Calculated properties

Cu₃PSe₄ (Pmn2₁, orthorhombic)
functional: DFT-PBEsol
volume per atom: 20.1 Å³ per atom
measured: volume = 20.45 Å³/atom (diffraction)